Calculated properties

## RbCuC2 (P4/mmm)
r2SCAN+rVV10 results
compression modulus: 35 GPa

## CuV4S8 (F-43m)
r²SCAN results
formation energy: -1.02 eV per atom

## Ba₂CaF₆ (I4/mmm)
r2SCAN0 results
formation energy: -4.24 eV per atom

## MgSe (I-43m)
r2SCAN+rVV10 results
volume per atom: 32.7 A^3/atom

## Ag2ReCl6 (I4/m)
r2SCAN+rVV10 results
formation energy: -0.70 eV per atom

## LiTiVO₄ (C2/m)
r2SCAN+U results
volume per atom: 10.9 A^3/atom

## HfZr2O6 (C2/c)
HSE results
calculated smallest valence-to-conduction band separation at the same k-point: 5.95 eV

## NaAgIn₂Se₄ (I4̄)
HSE results
calculated band gap: 1.64 eV

## Cs2MnBrCl4 (P4/mmm)
r2SCAN+U results
calculated smallest valence-to-conduction band separation at the same k-point: 1.08 eV

## tetragonal barium carbodiimide
r²SCAN results
compression modulus: 63 GPa
observed: bulk modulus 69 GPa (tetragonal, powder, 300 K, high-pressure synchrotron X-ray diffraction in diamond anvil cell)

## CsRbPa2Se6 (Fm-3m)
r²SCAN results
magnetic moment per atom: 0.00 Bohr magnetons per atom

## Ni₂Sn₃As₃ (R3̄)
r²SCAN results
volume per atom: 20.7 A^3/atom

## Bi₂SeSF₂ (P4/nmm)
HSE06+D3 results
calculated band gap: 1.76 eV

## AgCuS₄ (P2/m)
the RPA on formation and cohesion (on PBEsol's orbitals) results
E_f (RPA): -0.06 eV per atom
cohesive energy E_coh from ACFDT-RPA: 2.84 eV per atom

## Pa₈Ni₆Sn (R3̄)
r²SCAN results
magnetic moment per atom: 0.00 Bohr magnetons per atom

## Pt₂MnAl (P4/mmm)
r²SCAN results
volume per atom: 14.5 A^3/atom